When MgGa2S2Te2 (C2, no. 5) is calculated with PBEsol (remark: without LO-TO splitting), the highest zone-center phonon frequency is 326 cm⁻¹. When Hf3Pt2SSe9 (P3m1, no. 156) is calculated with HSE06, the computed band gap is 0.77 eV. When Co2B (C2/m, no. 12) is calculated with HSE06 (remark: doubtful), the volume is 9.4 Å³ per atom. Experimentally, Co2B (I4/mcm) has a volume of 8.85 Å³/atom (diffraction). When MgIn2S4 (P-42m, no. 111) (cell parameters taken from MgIn2Se4) is calculated with HSE06 (remark: without LO-TO splitting), the highest zone-center phonon frequency is 301 cm⁻¹. When Zr2TiNbGe2 (P-4m2, no. 115) is calculated with r²SCAN, the resistivity times mean free path, ρλ (along c) is 23.81 10⁻¹⁶ Ω m². We ran r²SCAN on Mn2C (I4/mcm, no. 140) and found that its density of states within about 0.2 eV of the Fermi level is 0.578 states/eV per atom, its spin polarisation near the Fermi level is 17.83 % and its largest spin moment on one atom is 2.649 μB. When In5AlP4Sb2 (P3m1) (+1.5% uniaxial strain along [1-100], other dimensions held) is calculated with GAM, the lowest optical phonon at the zone centre (negative if imaginary) is 26.46 cm⁻¹. When InAl3PAs3 (Pmm2, no. 25) (-1% uniaxial deformation along [010]) is calculated with PBEsol (remark: without LO-TO splitting), the highest zone-center phonon frequency is 414 cm⁻¹. We ran vdW-DF3-opt1 on W2Re2TeSSe6 (Pm, no. 6) (remark: doubtful: the cell and its end members may not have kept one structure) and found that its energy of mixing from WReSSe3 and WReTeSe3 in the Pmn21 structure is 3.227 meV/atom. We ran r²SCAN on VFePt2 (P4/mmm, no. 123) (remark: doubtful) and found that its net magnetic moment is 0.24 μB per atom. When ZnHg7SSe7 (P3m1, no. 156) is calculated with r²SCAN, the volume is 28.2 Å³ per atom. We ran r²SCAN on CoMo3 (Immm, no. 71) (-0.5% uniaxial deformation along [001]) and found that its lattice constant a is 3.147 Å, its lattice constant b is 4.343 Å, its lattice constant c is 8.581 Å, its density is 9.821 g/cm³, its mean distance to the nearest neighbour is 2.644 Å and its shortest distance from Co to its first shell of neighbours is 2.681 Å. When BaSr3SiGe3 (Pmm2) is calculated with PBEsol, the lowest optical phonon at the zone centre (negative if imaginary) is 42.60 cm⁻¹. When Y6CrIn2N3 (C2/m, no. 12) is calculated with PBEsol, the formation energy is -0.91 eV per atom. When AsSBr (P2_1/m, no. 11) is calculated with r²SCAN+D3(BJ), the lowest optical phonon at the zone centre (negative if imaginary) is -48.35 cm⁻¹. We ran r²SCAN+D3(BJ) on In5GaSe3S3 (P3m1, no. 156) (+2.25% (0001) biaxial strain, out-of-plane dimension fixed) and found that its energy relative to the unstrained cell is 8.651 meV/atom and its mean in-plane stress, positive in tension is 2.166 GPa.